Simulation summary

formula, symmetry, case, theory, remark, result, observed
Ag3Cu5, Cmmm, -, HISS, -, density of states within about 0.4 eV of the Fermi level 0.229 states/eV per atom, -
Sb4O2S2TeSe, Cm, +1% uniaxial strain along [010], r2SCAN+D3(BJ), -, "energy relative to the unstrained cell 0.711 meV/atom; uniaxial stress, positive in tension 0.962 GPa", -
2H-MoTe2, P63/mmc, -, rVV10, -, formation energy -0.18 eV/atom, "MoTe2 (P21/m): formation enthalpy -84 kJ/mol (powder, 298.15 K, quoted from O'Hare and Hope)"
ZnVO3, Cmcm, -, HISS, doubtful, electron effective mass 1.83 m_e, -
ordered AlAs0.5Sb0.5, P4/nmm, -, PET-OMat-S (machine-learned potential), -, formation energy 0.05 eV/atom, -
barium aluminate (BaAl2O4), Ama2, -, AM05, -, volume 14.8 Å³/atom, BaAl2O4 (P6322): volume 14.88 Å³/atom (diffraction)
aluminum nitride (AlN), P4_2/mnm, at 6 GPa, DFT (r2SCAN), -, computed smallest direct gap 4.732 eV, "AlN (F-43m): smallest direct gap 5.93 eV (film, spectroscopic ellipsometry)"
InAlP2, P3m1, +1.5% biaxial strain in the (0001) plane, DFT (LDA), -, volume 22.7 Å³/atom, -